Cd2HgSeTe2 in I-4m2 | DFT-PBEsol | theoretical band gap: 0.00 eV
fluorite cerium dioxide, +0.75% biaxial strain in the (001) plane | mBJ | theoretical band gap: 1.99 eV; vs expt.: unstrained CeO2 (cubic, Fm-3m): band gap = 3.2 eV
hexagonal lutetium in P6₃/mmc | DFT-PBEsol | theoretical band gap: 0.00 eV; vs expt.: band gap = 0 eV (a metal, no gap)
zinc-blende ZnSe in F-43m, -1% uniaxial strain along [111] | HSE06@PBE | theoretical band gap: 2.36 eV; vs expt.: unstrained ZnSe (F-43m): band gap = 2.8 eV (bulk)
Mg2Si in Fm-3m | HSEsol | theoretical band gap: 0.52 eV; vs expt.: band gap = 0.77 eV (cubic)
alpha-beryllium sulfate | HSE06@PBE | theoretical band gap: 9.02 eV
cubic lithium zinc nitride in F4̄3m, +3% biaxial strain in the (111) plane | PBE0@PBE (remark: doubtful: a single step from semilocal orbitals may not be sound here) | theoretical band gap: 2.09 eV; vs expt.: unstrained LiZnN (F-43m): band gap = 1.98 eV (photoacoustic spectroscopy)
K2Te in Fm-3m | DFT (LDA) | theoretical band gap: 2.16 eV
InAl2P2As in I-4m2, on the lattice of GaAl2P2As | DFT (LDA) | theoretical band gap: 1.24 eV
cubic magnesium oxide in Fm3̄m | GW (G0W0 from PBE) | theoretical band gap: 7.22 eV; vs expt.: band gap = 7.8 eV (direct)
tetragonal ScGaAlN₃ in I4mm | DFT (LDA) | theoretical band gap: 0.68 eV
rhombohedral gallium fluoride | HSE06@PBE | theoretical band gap: 7.32 eV; vs expt.: band gap = 9.6 eV (rhombohedral)
NaPCO in R3m | hybrid DFT (HSE06) | theoretical band gap: 3.45 eV
NaCl-type barium selenide, +1% biaxial strain in the (001) plane, other dimensions held | HSE06@PBE | theoretical band gap: 2.73 eV; vs expt.: unstrained BaSe (Fm-3m): band gap = 3.6 eV
cubic RbLi₃I₄ in Pm3̄m | DFT (r2SCAN) | theoretical band gap: 4.18 eV
rhombohedral B₂AsSb in R3m, at 2 GPa | HSE06@PBE | theoretical band gap: 1.22 eV
cubic sodium hexafluoroantimonate in Fm3̄m, at 1.5 GPa | DFT (LDA) | theoretical band gap: 4.67 eV
rock-salt BaTe in Fm-3m | HSE06@PBE | theoretical band gap: 2.14 eV
zinc-blende gallium arsenide, at 1 GPa | DFT-PBE | theoretical band gap: 0.17 eV; vs expt.: GaAs (zincblende, F-43m) at ambient pressure: band gap = 1.4 eV
zinc-blende InP in F-43m, +2% uniaxial strain along [111] | DFT-PBE | theoretical band gap: 0.55 eV; vs expt.: unstrained InP (sphalerite, F-43m): band gap = 1.35 eV (at Γ)
hieratite (potassium fluorosilicate) | HSE06@PBE | theoretical band gap: 9.80 eV; vs expt.: optical gap = 9.6 eV (powder, 7.3 K, exciton peak in synchrotron VUV luminescence excitation spectrum)
zinc-blende aluminum phosphide in F4̄3m | GW (G0W0 from PBE) | theoretical band gap: 2.31 eV; vs expt.: band gap = 2.45 eV (300 K, indirect absorption edge)
tetragonal Al₂TaRu₃ in P4/mmm | vdW-DF-cx | theoretical band gap: 0.00 eV
rhombohedral CaCSe₃ in R3̄c | HSE06@PBE | theoretical band gap: 1.90 eV